DFT results

| Compound | Space group | System | Theory | Remark | Result | experiment |
|---|---|---|---|---|---|---|
| ordered Mg0.25Cd0.75S | #6 | - | DFT-PBEsol | - | formation energy -0.82 eV per atom | - |
| Ba2 O6 Ta1 Zr1 | #123 | - | AM05 | - | density of states within about 0.2 eV of the Fermi level 0.188 states/eV per atom | - |
| GdCo3B2 | P6/mmm | -3% uniaxial strain along [0001] | LDA (VWN) | - | magnetic moment 1.16 μB per atom | unstrained GdCo3B2 (P6/mmm): saturation moment per atom 1.09 μB (magnetization at 4.2 K up to 7 T) |
| trizinc diantimonide | #224 | - | DFT-PBEsol | - | volume 24.2 Å³ per atom | - |
| zirconium ditelluride | #164 | - | DFT (LDA) | - | density of states within about 0.2 eV of the Fermi level 0.337 states/eV per atom; mean Fermi velocity 5.577 10⁵ m/s | - |
| lime (calcia) | - | (001) in-plane biaxial strain of +1% | PBEsol+D4 | - | static dielectric constant 16.2 | unstrained CaO (Fm-3m): static permittivity 11.1 (infrared dielectric response) |
| ordered Zr0.5Ti0.5Si2 | #38 | (001) in-plane biaxial strain of +1% | DFT-PBEsol | - | density of states within about 0.2 eV of the Fermi level 0.244 states/eV per atom; energy relative to the unstrained cell 2.923 meV/atom; mean in-plane stress, positive in tension 3.137 GPa | - |
| Ge1 Hf1 O6 Si1 | #3 | - | HSE06@PBE | - | theoretical band gap 6.01 eV | - |
| spinel cadmium chromium sulfide | #227 | - | PBE0 | - | magnetic moment 0.86 μB per atom | saturation moment per atom 0.8571 μB |
| Pt2Mo-type VNi2 | Immm | - | DFT (LDA) | - | volume 10.6 Å³ per atom | volume 11.57 Å³/atom (diffraction) |
| Ru2CoPdSi8 | R3m | at 9 GPa | PW91 | - | density of states within about 0.4 eV of the Fermi level 0.336 states/eV per atom | - |
| Co7Zn3Ga4 | R3 | - | DFT-PBE | - | volume 12.4 Å³ per atom | - |
| Rh1 Zr2 | #140 | -2.25% equibiaxial strain in (001), other strain components zero | DFT-PBEsol | without LO-TO splitting | highest zone-center phonon 222 cm⁻¹ | - |
| palladium | #225 | - | vdW-DF-cx | - | density of states within about 0.2 eV of the Fermi level 2.137 states/eV per atom; mean Fermi velocity 2.896 10⁵ m/s; shear modulus (Hill average) 50.69 GPa; Young's modulus (Hill average) 140.1 GPa; elastic constant C11 233.1 GPa; elastic constant C12 180.9 GPa | shear modulus 48.1 GPa (293 K), Young's modulus 121 GPa (fcc, 293 K, dynamic), C11 227 GPa (fcc, 300 K), C12 176.1 GPa (fcc, 0 K) |
| ordered Ge0.5Si0.5O2 | #150 | under uniaxial strain of +1% in the [0001] direction | DFT-PBEsol | - | energy relative to the unstrained cell 0.884 meV/atom; uniaxial stress, positive in tension 1.740 GPa | - |
| cubic niobium mononitride | - | - | SevenNet-l3i5 (machine-learned potential) | - | bulk modulus 302 GPa | bulk modulus 348 GPa |
| zinc-blende boron phosphide | #216 | under uniaxial strain of +1.5% in the [111] direction | PET-OMat-S (machine-learned potential) | without LO-TO splitting | highest zone-center phonon 796 cm⁻¹ | unstrained BP (zinc blende, F-43m): highest zone-centre phonon 794 cm⁻¹ (300 K, Raman scattering) |
| CdI2-type magnesium iodide | - | (0001) in-plane biaxial strain of +2.4% | vdW-DF2 | - | electron effective mass 0.26 electron masses | - |
| ordered Sr0.5Ca0.5TiO3 | #65 | - | PBE+U | - | electron effective mass 0.75 electron masses | - |
| ScPb2NbO6 | Pmm2 | +1.6% uniaxial strain along [010], other dimensions held | DFT-r2SCAN | doubtful | hole mass (harmonic mean over directions) 0.582 m_e | - |
| Al3 Sn1 Ti1 Zr3 | #6 | - | DFT-PBEsol | doubtful | density of states at the Fermi level 0.602 states/eV per atom | - |
| Li2GaAlO4 | C2/m | -1% biaxial strain in the (001) plane | PBE0@PBE | - | theoretical smallest direct gap 7.269 eV | - |
| Ga1 In1 Te3 | - | 2D form | HSE03 | - | theoretical smallest direct gap 0.651 eV | - |
| orthorhombic tridymite (silicon dioxide) | #20 | - | DFT-PBEsol | doubtful | hole mass (harmonic mean over directions) 2.422 m_e | - |
| Ti2Te3 | P-31c | +1.6% uniaxial strain along [0001] | DFT-r2SCAN | - | theoretical band gap 0.00 eV | - |
| ordered W0.25Mo0.75Te2 | #6 | (001) in-plane biaxial strain of -2% | DFT (LDA) | - | density of states within about 0.4 eV of the Fermi level 0.329 states/eV per atom | - |
| B1 O4 V1 | #82 | - | DFT-PBEsol | - | lowest optical phonon at the zone centre (negative if imaginary) 80.84 cm⁻¹; mean electronic relative permittivity 3.549; long-wavelength refractive index (mean over directions) 1.884; birefringence (extraordinary less ordinary index) 0.002 | - |
| As1 B4 P2 Sb1 | #8 | - | MACE-MPA-0 (machine-learned potential) | - | volume 13.9 Å³ per atom | - |
| Ir1 O4 Rh1 | #31 | under uniaxial strain of +1.5% in the [100] direction | DFT-PBE | - | density of states within about 0.4 eV of the Fermi level 0.508 states/eV per atom | - |
| Mg2GeSnO6 | Cc | +1% biaxial strain in the (100) plane | DFT-r2SCAN | - | lattice constant a 10.88 Å; lattice constant b 9.196 Å; lattice constant c 5.605 Å; density 4.335 g/cm³; mean distance to the nearest neighbour 1.871 Å; shortest distance from Ge to its first shell of neighbours 1.742 Å | - |
| germanium carbide | #166 | - | DFT-PBE | - | volume 12.6 Å³ per atom | - |
| Mo2 N3 Zr1 | #164 | - | DFT-PBE | - | density of states within about 0.4 eV of the Fermi level 0.550 states/eV per atom | - |